| Crystal | Symmetry | Functional | Remark | Result | experimental value |
|---|---|---|---|---|---|
| berthierite (FeSb2S4) | Pnma, orthorhombic | PBE+U | - | volume 23.1 Å³/atom | volume 21.77 Å³/atom (diffraction) |
| ilmenite NiTiO3 | R-3, rhombohedral | HSE06+D3 | D3 may have made this false | energy of formation -2.53 eV/atom | formation enthalpy -1202.4 kJ/mol (298 K) |